Simulation summary

Q: What does r2SCAN+rVV10 give for the (101̄7) surface of AgBa₂O₂I (space group R3̄m)?
A: The surface energy σ is 0.50 J m⁻².

Q: What does PBEsol give for AlN: AlN with 1 C, 2 Sc and 1 H added, and 2 Al and 1 N removed, in charge state +1, structure 9b79d7?
A: The E − E_start is -0.02 eV.

Q: What does DFT (r2SCAN) give for SmVO₄ (space group I4₁/amd)?
A: The formation energy per atom is -3.29 eV per atom.

Q: What does DFT (PBEsol) give for RbAcMo2O8 (space group I-4)?
A: The total magnetic moment per atom is 0.00 μB/atom.

Q: What does r2SCAN+rVV10 give for Lu₂SiI₂ (space group R3̄m)?
A: The atomic volume is 30.7 A^3/atom.

Q: What does PBEsol give for HfO2: monoclinic HfO2 with 1 Si added, and 1 Hf and 2 O removed, in charge state +2, structure d2ad97?
A: The E − E_start is 0.60 eV.

Q: What does DFT (r2SCAN) give for scheelite-type PbWO4 (space group I41/a)?
A: The EST (hole) is 0.27 eV and the energy of the self-trapped hole level above the valence band maximum is 1.02 eV.

Q: What does r2SCAN+rVV10 give for Sr₂(O₂)Cl₂ (space group C2/m)?
A: The total magnetic moment per atom is 0.00 μB/atom.

Task: estimate the r2SCAN+rVV10 result for Cs₂CdBr₆ (space group P2₁/c).
Answer: calculated band gap Eg 1.92 eV

Task: estimate the r2SCAN result for MoTe₂ doped to 10^16.1 cm⁻³ with titanium, grown at 600 °C in 10^−4 bar of hydrogen with the anion chemical potential a fraction 1 of the way from the anion-poor to the anion-rich limit, and subsequently annealed at 600 °C.
Answer: log10 p (cm^-3) 16.10, log₁₀ of the solute saturation concentration in cm⁻³ 18.54 and chemical-potential supersaturation -0.455 eV

Task: estimate the learned potential, on a structure that it relaxed and DFT didn't result for the (10-10) surface of Tm3Ni2In4 (space group P-6).
Answer: MLIP adsorption energy E_ads of H at the MLIP-relaxed geometry -0.61 eV, MLIP adsorption energy E_ads of N at the MLIP-relaxed geometry -0.82 eV and difference in adsorption energies Ead(H) − Ead(N) predicted by an ML potential on its own relaxed structures 0.21 eV

Q: What does hybrid DFT (HSE06) give for BaSbO₃ (space group Fm3̄m)?
A: The calculated smallest valence-to-conduction band separation at the same k-point is 2.68 eV.
In the lab, it shows a smallest direct gap of 2.54 eV (breathing-distorted cubic perovskite, powder, 300 K, diffuse reflectance spectroscopy).